ZnCr2O4 (I41/amd) by MACE-MPA-0 (machine-learned potential) (remark: doubtful) => compression modulus 161 GPa [lab value: ZnCr2O4 (spinel, Fd-3m): bulk modulus = 183.1 GPa]
LiSbTe₂ (P-3m1), -3% strain along [0001], no Poisson relaxation by MACE-MPA-0 (machine-learned potential) => lowest zone-center optical phonon frequency (negative if imaginary) 69.45 cm⁻¹
polar orthorhombic ZrO₂ by HSE06@PBE => computed smallest direct gap 6.060 eV [lab value: ZrO2 (monoclinic, P21/c): smallest direct gap = 5.3 eV (electron energy loss spectroscopy)]
HfSiO₄ (F-43m), -0.75% equibiaxial strain in (001) by PBEsol => elastic strain energy 0.546 meV per atom, mean in-plane normal stress in the tension-positive convention -0.511 GPa
ZnCr2Se4 (Fd-3m), -2.4% uniaxial strain along [111] by PBE => maximum site-projected spin moment 2.837 μ_B, elastic strain energy 3.868 meV per atom, axial stress under uniaxial loading (tensile positive) -2.256 GPa [lab value: unstrained ZnCr2Se4 (Fd-3m): ordered moment = 3 μB (for Cr, 4.2 K)]
PbCaRu₂O₆ (I-42m), -3% strain along [100], no Poisson relaxation by MACE-MPA-0 (machine-learned potential) => elastic strain energy 7.056 meV per atom, axial stress under uniaxial loading (tensile positive) -6.249 GPa
Ge₅Si (P-3m1), -1% equibiaxial strain in (0001) by Tersoff (force field) (remark: without LO-TO splitting) => highest optical phonon frequency at Γ 434 cm⁻¹
HfZr₂O₆ (I4/mmm) by PBEsol (remark: doubtful: it includes the strain energy of another functional's geometry) => enthalpy of formation -3.50 eV atom⁻¹
SiWSe5 (I4mm) by r²SCAN (remark: doubtful: it includes the strain energy of another functional's geometry) => enthalpy of formation 0.35 eV atom⁻¹
Co₃PtNi₄Si₄ (Pm), [010]–[100] shear strain: +2.4% by PBE => average nearest-neighbor distance ⟨dNN⟩ 2.311 angstrom, min. Ni–1NN distance 2.323 angstrom, longest Ni–X distance (X = first-shell neighbor) 2.792 angstrom
YSc₃GaN₅ (Cm), keeping the YSc₃InN₅ lattice by PBE => mh* (harmonic average over directions) 0.531 mₑ
Ge₂SiN₄ (Cc), +1.5% equibiaxial strain in (100) by PBEsol => mean in-plane normal stress in the tension-positive convention 6.043 GPa
ordered Ba₀.₅Ca₀.₅HfO₃ (I-42m), keeping the SrCaHf₂O₆ lattice by PBE => computed bandgap 4.29 eV
β-BiI by r2SCAN+D3(BJ) => computed smallest direct gap 0.993 eV [lab value: band gap = 0.09 eV (ARPES)]
TaTi₂CN₂ (P3m1) by LDA => net magnetic moment μ 0.00 Bohr magnetons per atom
Ag₄CuAl₅ (P-6m2), [11-20]–[0001] shear strain: +2.25% by r2SCAN+D4 => electronic DOS in a window of about ±0.2 eV centered on the Fermi energy 0.239 states/eV per atom